DFT results

At the HSE06@PBE level, orthorhombic Sb$_{2}$Se$_{3}$ (space group Pnma) (under uniaxial strain of -1.5% in the [010] direction) shows a theoretical smallest direct gap of 1.232 eV. Measurements on unstrained Sb2Se3 (orthorhombic, Pnma) find a smallest direct gap of 1.17 eV (298 K).

At the GW (G0W0 from PBE) level, rhombohedral MgGeSSe (space group R3m) shows a theoretical smallest direct gap of 1.613 eV.

According to GW (G0W0 from PBE), rhombohedral cesium niobium fluoride (CsNbF$_{6}$) (space group R$\bar{3}$) has a theoretical smallest direct gap of 9.702 eV.

At the r2SCAN+rVV10 level, trigonal ordered ZrS$_{1.5}$Se$_{0.5}$ (space group P3m1) shows a theoretical smallest direct gap of 1.368 eV.

At the HSE06 level, GaBP2 (space group P-4m2) shows a theoretical smallest direct gap of 1.421 eV.

At the optB88-vdW level, monoclinic Y$_{2}$GeSnO$_{7}$ (space group Cm) ((010) in-plane biaxial strain of -2.25%) shows a theoretical smallest direct gap of 3.440 eV.

At the PBE0@PBE level, monoclinic zirconium sulfide (ZrS$_{2}$) (space group P2$_{1}$/c) (ε$_{biax}$ = +1.6% in the (010) plane, all other strains zero) shows a theoretical smallest direct gap of 2.679 eV.

At the HSE06@PBE level, WMoS4 (space group P-6m2) (+1.5% uniaxial strain along [0001]) shows a theoretical smallest direct gap of 2.048 eV. In the lab, unstrained WMoS4 (alloy, P63/mmc) shows a smallest direct gap of 1.92 eV (80 K, reflectance).

According to HSE06@PBE, rhombohedral indium aluminum oxide (InAlO$_{3}$) (space group R32) has a theoretical smallest direct gap of 4.528 eV.

At the vdW-DF-cx level, rhombohedral ordered Hf$_{0.5}$Ti$_{0.5}$O$_{2}$ (space group R$\bar{3}$m) shows a theoretical smallest direct gap of 1.790 eV.

According to PBE0, trigonal indium aluminum arsenide (InAl$_{2}$As$_{3}$) (space group P3m1) (under uniaxial strain of +0.8% in the [0001] direction) has a theoretical smallest direct gap of 2.243 eV.

At the GW (G0W0 from PBE) level, tetragonal barium lead tin oxide (BaPbSn$_{2}$O$_{6}$) (space group P4/mmm) shows a theoretical smallest direct gap of 3.164 eV.

At the LDA level, cubic ordered Cd$_{1.5}$Zn$_{1.5}$P$_{2}$ (space group P$\bar{4}$3m) (with the lattice vectors of Mg$_{3}$Zn$_{3}$P$_{4}$) (remark: doubtful: the gap is so narrow that the bands may be crossed or inverted) shows a theoretical smallest direct gap of 0.177 eV. As measured, Cd1.5Zn1.5P2 (alloy, P42/nmc) has a band gap of 1.06 eV (film, 300 K).

At the PW91 level, a two-dimensional (2D) nanosheet of ordered AlSe$_{0.5}$S$_{0.5}$ shows a theoretical smallest direct gap of 2.696 eV.

At the mBJ level, 6H-SiC (space group P6$_{3}$mc) (ε$_{biax}$ = +1.6% in the (0001) plane, all other strains zero) shows a theoretical smallest direct gap of 4.093 eV. Measurements on unstrained SiC (3C, F-43m) find a smallest direct gap of 6.0 eV (298 K).

According to PBEsol, a sheet of SiP has a theoretical smallest direct gap of 1.653 eV.

According to LDA, monoclinic tantalum oxide (Ta$_{2}$O$_{5}$) (space group Cm) ([001]–[010] shear strain: +0.75%) has a theoretical smallest direct gap of 3.137 eV. In experiments on unstrained Ta2O5 (Amm2), the band gap is 4.0 eV (powder, diffuse reflectance).

At the HSE06@PBE level, InAl5Sb6 (space group C222) shows a theoretical smallest direct gap of 1.760 eV.

At the HSE06@PBE level, tetragonal CsP$_{4}$F$_{13}$ (space group I$\bar{4}$) (under uniaxial strain of -1.5% in the [001] direction) shows a theoretical smallest direct gap of 6.372 eV.

According to GW (G0W0 from PBE), cubic strontium sulfide (SrS) (space group Fm$\bar{3}$m) (with the lattice vectors of SrSe) has a theoretical smallest direct gap of 4.337 eV. Experiment gives unstrained SrS (NaCl structure, Fm-3m) a smallest direct gap of 4.83 eV (2 K, at X).

According to LDA (VWN), trirutile-type NiTa$_{2}$O$_{6}$ ((001)-layered antiferromagnetic order) has a theoretical smallest direct gap of 0.660 eV.

According to LAK, cubic perovskite KNbO$_{3}$ ((001) in-plane biaxial strain of +1.5%) has a theoretical smallest direct gap of 2.510 eV.

According to PBEsol, α-NaS (space group P$\bar{6}$2m) has a theoretical smallest direct gap of 1.720 eV.

At the HSE06@PBE level, Cd4Zn2SSe5 (space group P3m1) (-1% biaxial strain in the (0001) plane) shows a theoretical smallest direct gap of 1.470 eV.